Shear modulus, by material and method

alpha-U
- calculated, PBEsol: 127.2 GPa
- calculated, r²SCAN: 122 GPa
- calculated, MACE-MPA-0 (machine-learned potential): 81.33 GPa
- calculated, PBEsol+SOC: 127 GPa
- calculated, BEEF-vdW: 108 GPa
- measured: 71 GPa
- measured: 75.8 GPa
- measured: 83.4 GPa (polycrystal, 298 K, β-treated)

KTaO3 (Pm-3m)
- calculated, HSE06: 137 GPa
- calculated, PBE0: 137 GPa
- calculated, LDA: 135 GPa
- calculated, SevenNet-l3i5+D3(BJ) (machine-learned potential): 116.3 GPa
- calculated, r2SCAN+D4: 136 GPa
- calculated, PET-OMAD-S+D3(BJ) (machine-learned potential): 124.6 GPa
- calculated, PBEsol: 128.9 GPa
- calculated, LAK: 132.5 GPa
- measured: 124 GPa

hcp Lu
- calculated, HSE06: 37.6 GPa
- calculated, PBEsol: 35.48 GPa
- calculated, LDA: 37.8 GPa
- calculated, PBE0: 40.3 GPa
- calculated, PET-OMAD-S (machine-learned potential): 27.16 GPa
- calculated, revPBE: 29.8 GPa
- calculated, PBE+D3: 35.4 GPa
- calculated, r²SCAN: 30.37 GPa
- measured: 27.2 GPa (single crystal, Hill average of measured single-crystal constants)
- measured: 27.1 GPa (hcp, 300 K)

rock-salt CaO
- calculated, PBE: 74.35 GPa
- calculated, HSE06: 80.4 GPa
- calculated, LAK: 81.6 GPa
- calculated, rVV10: 78.6 GPa
- calculated, PBE0: 80.8 GPa
- calculated, r2SCAN+D3(BJ): 84.87 GPa
- calculated, r²SCAN: 82 GPa
- calculated, PBEsol: 80.17 GPa
- measured: 81.2 GPa (lime, 298 K, isotropic average)
- measured: 74 GPa (single crystal, 273 K)
- measured: 81.12 GPa (rock salt, 298 K, Hill average of single-crystal constants, pulse ultrasonics)